Relaxed structures from a DFT study of Er on Pb's site in Pb2ZrTiO6 (R3m)

They can include metastable forms and reference structures, such as a clean host or a free molecule. Learned potentials proposed many of the starting structures, and made any amorphous part.

A periodic cell (ErO36Pb11Ti6Zr6, charge +1), relaxed in r2SCAN with forces of up to 0.17 eV/Å left:
60
Lattice="5.7339 -6.621 -4.7477 -2.867 8.2762 -4.7477 5.7339 6.621 4.7477" pbc="T T T"
O 3.122 0.227 -7.783
O 4.139 2.648 -7.641
Ti 2.852 1.648 -6.257
O 4.364 0.908 -5.35
O 2.716 3.284 -5.302
O 4.394 5.681 -5.274
O 1.466 5.945 -5.25
O 7.319 6.061 -5.317
O 5.571 -1.785 -5.184
Pb 5.748 3.327 -4.801
Er 5.883 -6.317 -4.642
Zr 5.704 0.006 -3.864
Zr 2.85 4.924 -3.866
Zr 8.616 5.021 -3.876
O 7.249 8.913 -2.955
O 3.028 -3.196 -2.899
O 5.895 1.773 -2.887
O 4.309 3.959 -2.864
O 6.998 4.288 -2.881
O 3.057 6.689 -2.866
O 7.134 -0.996 -2.839
O 4.081 -0.669 -2.794
O 1.294 4.157 -2.782
O 1.403 8.846 -2.837
O 4.15 9.191 -2.837
Pb 5.846 -3.273 -2.46
Pb 2.834 1.662 -2.465
Pb 8.623 1.665 -2.481
Pb 5.652 6.557 -2.507
Pb 0.022 6.703 -2.49
Ti 2.867 -1.663 -1.474
Ti 8.645 -1.629 -1.485
Ti 0 3.305 -1.49
Ti 5.744 3.298 -1.516
Ti 2.861 8.299 -1.49
O 10.22 2.076 -0.567
O 4.37 2.323 -0.578
O 7.26 2.638 -0.566
O 5.568 4.951 -0.574
O 7.258 7.311 -0.587
O 4.397 12.173 -0.592
O 2.44 -0.075 -0.473
O 8.375 -0.017 -0.532
O 1.393 2.396 -0.518
O 1.514 7.274 -0.543
O 4.336 7.562 -0.545
O 2.69 9.915 -0.53
Pb 5.842 -0.073 -0.074
Pb 2.832 5.06 -0.058
Pb 8.571 4.976 -0.047
Pb 5.707 9.91 -0.042
Zr 5.717 6.61 0.837
Zr 2.959 1.702 0.879
Zr 8.614 1.653 0.876
O 2.987 3.418 1.911
O 7.103 5.572 1.902
O 4.1 5.919 1.876
O 5.892 8.336 1.857
O 4.268 10.561 1.951
Pb 5.82 3.368 2.29

A periodic cell (ErO36Pb11Ti6Zr6, charge +1), relaxed in r2SCAN with forces of up to 0.22 eV/Å left:
60
Lattice="5.7339 -6.621 -4.7477 -2.867 8.2762 -4.7477 5.7339 6.621 4.7477" pbc="T T T"
O 4.127 2.566 -7.627
Ti 2.859 1.649 -6.253
O 5.588 -1.69 -5.263
O 4.322 0.944 -5.298
O 2.711 3.3 -5.304
O 7.242 5.901 -5.327
O 1.513 5.961 -5.344
O 4.407 5.63 -5.24
Pb 2.922 -1.575 -4.837
Pb 5.668 3.3 -4.823
Zr 5.794 -0.03 -3.892
Zr 2.833 4.963 -3.864
Zr 8.557 4.952 -3.865
O 3.098 -3.153 -2.891
O 4.005 -0.5 -2.912
O 0.217 1.771 -2.898
O 6.906 4.168 -2.897
O 1.158 4.318 -2.899
O 8.72 6.695 -2.854
O 1.444 8.918 -2.851
O 7.148 8.912 -2.853
O 4.194 9.163 -2.856
O 7.122 -0.999 -2.76
O 5.602 1.722 -2.85
O 4.059 3.754 -2.8
O 3.014 6.699 -2.833
Pb 8.748 1.67 -2.457
Pb -0.009 6.612 -2.473
Pb 5.711 6.77 -2.484
Pb 5.745 -3.331 -2.43
Er 3.286 1.605 -2.292
Ti 2.851 -1.641 -1.505
Ti 8.589 -1.64 -1.483
Ti 0.099 3.286 -1.528
Ti 5.792 3.331 -1.496
Ti 2.856 8.299 -1.49
O 1.649 2.604 -0.714
O 2.761 0.073 -0.636
O 10.183 2.299 -0.578
O 7.235 2.592 -0.574
O 2.753 9.945 -0.572
O 8.496 -0.03 -0.502
O 4.404 2.293 -0.544
O 5.52 4.925 -0.544
O 7.248 7.309 -0.54
O 1.487 7.383 -0.509
O 4.356 7.581 -0.541
O 4.397 12.332 -0.513
Pb 2.947 4.965 -0.083
Pb 5.689 9.953 -0.074
Pb 5.788 0 -0.039
Zr 2.875 1.648 0.887
Zr 8.623 1.707 0.865
Zr 5.767 6.627 0.874
O 3.012 3.426 1.854
O 7.132 5.568 1.898
O 4.133 5.915 1.901
O 4.233 10.523 1.893
Pb 5.702 3.366 2.291
Pb 5.714 6.598 4.672

A periodic cell (ErO36Pb11Ti6Zr6, charge +1), relaxed in r2SCAN with forces of up to 0.16 eV/Å left:
60
Lattice="5.7339 -6.621 -4.7477 -2.867 8.2762 -4.7477 5.7339 6.621 4.7477" pbc="T T T"
O 4.298 2.267 -7.623
Ti 2.858 1.67 -6.272
O 5.961 -1.677 -5.341
O 4.179 0.635 -5.332
O 3.05 3.278 -5.303
O 1.312 5.671 -5.26
O 7.07 5.652 -5.284
O 4.225 5.911 -5.303
Pb 2.888 -1.58 -4.839
Pb 5.706 3.316 -4.812
Zr 5.731 -0.004 -3.885
Zr 8.595 4.934 -3.872
Zr 2.885 4.96 -3.854
O 4.36 -1.125 -2.891
O 1.789 -0.359 -2.892
O 5.162 1.702 -2.897
O 1.663 3.628 -2.874
O 7.179 3.838 -2.871
O -1.171 4.302 -2.902
O 4.509 4.292 -2.864
O 8.413 6.695 -2.89
O 4.322 8.899 -2.864
O 1.613 9.21 -2.868
O 7.292 9.21 -2.86
O 7.331 -0.678 -2.84
O 2.674 6.683 -2.813
Pb 5.758 -3.278 -2.46
Pb 8.649 1.613 -2.484
Pb -0.068 6.626 -2.491
Pb 5.72 6.737 -2.508
Er 2.888 1.673 -2.305
Ti 8.609 -1.654 -1.487
Ti 2.886 -1.636 -1.498
Ti 0.021 3.283 -1.511
Ti 5.719 3.344 -1.494
Ti 2.854 8.268 -1.488
O 3.105 0.078 -0.634
O 1.378 2.255 -0.629
O 7.01 2.284 -0.583
O 4.126 2.644 -0.626
O 9.991 2.634 -0.552
O 7.079 7.606 -0.579
O 3.058 9.946 -0.577
O 4.215 12.638 -0.586
O 8.752 -0.011 -0.53
O 5.89 4.91 -0.478
O 4.22 7.331 -0.542
O 1.362 7.641 -0.491
Pb 5.741 0.007 -0.078
Pb 2.895 4.987 -0.068
Pb 5.755 9.912 -0.096
Zr 2.864 1.659 0.891
Zr 8.584 1.707 0.86
Zr 5.757 6.638 0.87
O 2.682 3.429 1.865
O 8.328 3.476 1.862
O 4.34 5.63 1.928
O 5.486 8.39 1.857
Pb 5.719 3.279 2.292
Pb 5.7 6.597 4.665

A periodic cell (ErO36Pb11Ti6Zr6, charge +1), relaxed in r2SCAN with forces of up to 0.21 eV/Å left:
60
Lattice="5.7339 -6.621 -4.7477 -2.867 8.2762 -4.7477 5.7339 6.621 4.7477" pbc="T T T"
O 4.271 2.274 -7.619
Ti 2.845 1.678 -6.266
O 5.916 -1.66 -5.352
O 4.163 0.666 -5.299
O 3.002 3.278 -5.307
O 1.307 5.696 -5.268
O 7.071 5.68 -5.286
O 4.236 5.881 -5.264
Pb 2.901 -1.592 -4.818
Pb 5.681 3.317 -4.809
Zr 5.735 -0.009 -3.872
Zr 8.573 4.943 -3.872
Zr 2.837 4.999 -3.876
O 4.352 -1.15 -2.905
O 1.756 -0.449 -2.893
O 1.559 3.678 -2.909
O 7.086 3.909 -2.873
O -1.23 4.294 -2.884
O 8.385 6.707 -2.884
O 1.589 9.189 -2.87
O 7.316 -0.714 -2.833
O 5.245 1.659 -2.82
O 4.302 4.045 -2.84
O 2.672 6.679 -2.783
O 4.301 8.908 -2.849
O 7.265 9.186 -2.849
Pb 5.718 -3.265 -2.455
Pb 8.689 1.559 -2.481
Pb -0.076 6.629 -2.465
Pb 5.734 6.768 -2.477
Er 2.987 1.937 -2.295
Ti 8.596 -1.67 -1.484
Ti 2.86 -1.576 -1.512
Ti 0.004 3.298 -1.508
Ti 5.756 3.35 -1.49
Ti 2.839 8.265 -1.477
O 3.096 0.113 -0.661
O 1.407 2.33 -0.638
O 4.156 2.647 -0.558
O 7.041 7.608 -0.584
O 3.012 9.964 -0.574
O 4.207 12.653 -0.566
O 8.735 0.001 -0.544
O 7.005 2.323 -0.546
O 9.989 2.63 -0.528
O 5.827 4.948 -0.519
O 4.192 7.36 -0.515
O 1.333 7.643 -0.491
Pb 5.721 0.042 -0.077
Pb 5.722 9.932 -0.09
Pb 2.922 4.998 -0.047
Zr 2.849 1.662 0.894
Zr 8.576 1.705 0.868
Zr 5.774 6.644 0.884
O 2.689 3.421 1.893
O 8.325 3.456 1.877
O 4.31 5.654 1.919
O 5.445 8.38 1.879
Pb 5.729 3.277 2.297
Pb 5.686 6.588 4.665

A periodic cell (ErO78Pb25Ti13Zr13, charge +1), relaxed in r2SCAN with forces of up to 0.10 eV/Å left:
130
Lattice="11.4679 -3.3105 4.7477 8.6009 1.6552 -9.4954 2.867 8.2762 9.4954" pbc="T T T"
O 9.889 2.59 -7.62
Ti 8.597 1.647 -6.258
O 7.283 0.662 -5.31
O 12.943 0.776 -5.254
O 10.108 0.977 -5.338
O 8.439 3.285 -5.288
Pb 11.445 3.234 -4.828
Zr 11.478 -0.028 -3.878
Zr 17.219 -0.003 -3.868
Zr 8.61 4.961 -3.863
O 18.646 -1.009 -2.859
O 15.596 -0.723 -2.869
O 9.699 -0.47 -2.914
O 11.379 1.725 -2.853
O 6.213 1.752 -2.887
O 17.325 1.753 -2.863
O 12.663 4.169 -2.886
O 12.869 -1.006 -2.818
O 9.812 3.749 -2.789
Pb 11.499 6.733 -2.456
Pb 14.455 1.626 -2.441
Er 8.905 1.636 -2.3
Ti 14.349 -1.663 -1.482
Ti 5.827 3.288 -1.514
Ti 11.516 3.314 -1.486
Ti 17.228 3.335 -1.488
O 7.408 2.639 -0.669
O 8.455 0.086 -0.646
O 4.487 2.305 -0.568
O 10.12 2.282 -0.558
O 15.846 2.359 -0.558
O 12.949 2.56 -0.563
O 18.708 2.607 -0.573
O 11.305 4.93 -0.559
O 12.97 7.333 -0.565
O 10.113 7.58 -0.567
O 2.728 -0.013 -0.543
O 14.218 -0.018 -0.547
O 17.076 4.963 -0.544
Pb 5.732 0.01 -0.056
Pb 17.267 -0.003 -0.062
Pb 8.611 4.95 -0.058
Pb 11.52 0.031 -0.045
Pb 14.369 4.979 -0.023
Zr 14.38 1.64 0.895
Zr 2.887 1.666 0.871
Zr 8.614 1.656 0.911
Zr 11.471 6.615 0.877
Zr 17.209 6.629 0.892
O 18.407 1.029 1.844
O 11.653 -1.558 1.9
O 4.3 0.634 1.892
O 10.054 0.642 1.902
O 15.779 0.553 1.889
O 6.996 0.91 1.861
O 12.766 0.906 1.883
O 3.043 3.41 1.888
O 8.738 3.418 1.887
O 14.49 3.395 1.89
O 20.24 3.409 1.883
O 7.194 5.648 1.909
O 12.917 5.61 1.879
O 18.659 5.621 1.88
O 9.898 5.879 1.905
O 15.61 5.873 1.891
O 11.647 8.376 1.866
Pb 8.585 -1.655 2.31
Pb 14.308 -1.597 2.289
Pb 5.732 3.315 2.314
Pb 11.507 3.336 2.308
Pb 17.251 3.292 2.289
Pb 8.595 8.231 2.304
Pb 14.316 8.297 2.28
Ti 5.726 -0.003 3.258
Ti 11.468 0.021 3.26
Ti 8.6 4.965 3.265
Ti 14.352 4.96 3.261
Ti 20.076 4.968 3.25
O 10.125 -0.935 4.207
O 7.231 -0.696 4.189
O 13.011 -0.691 4.178
O 17.131 1.622 4.202
O 5.599 1.669 4.174
O 11.366 1.653 4.208
O 7.233 4.034 4.213
O 12.978 4.008 4.184
O 18.709 4.044 4.184
O 10.101 4.25 4.205
O 15.825 4.247 4.206
O 4.367 4.263 4.197
O 8.485 6.622 4.197
O 14.177 6.612 4.216
O 19.926 6.629 4.182
Pb 8.594 1.674 4.719
Pb 14.317 1.673 4.706
Pb 5.752 6.627 4.709
Pb 11.435 6.65 4.669
Pb 17.233 6.594 4.718
Zr 5.705 3.296 5.636
Zr 11.47 3.34 5.643
Zr 17.213 3.289 5.626
Zr 8.634 8.295 5.644
O 7.154 2.299 6.637
O 12.914 2.299 6.632
O 9.878 2.567 6.637
O 15.62 2.573 6.647
O 5.87 5.05 6.634
O 11.708 5.103 6.632
O 17.369 5.069 6.619
O 9.984 7.166 6.627
O 4.291 7.255 6.633
O 7.025 7.544 6.646
Pb 11.482 0.005 7.042
Pb 14.366 4.901 7.044
Pb 8.549 5.018 7.032
Ti 14.341 1.64 8.013
Ti 5.737 6.641 8.002
Ti 11.457 6.638 7.989
O 14.189 3.305 8.938
O 15.872 5.654 8.95
O 7.23 5.904 8.939
O 12.988 5.978 8.909
O 12.99 0.68 8.957
O 10.131 5.723 8.969
O 18.724 5.918 8.954
Pb 11.48 3.316 9.458
Zr 14.337 5 10.364
O 12.754 4.229 11.368
O 8.739 6.707 11.422
Pb 14.357 4.973 14.194
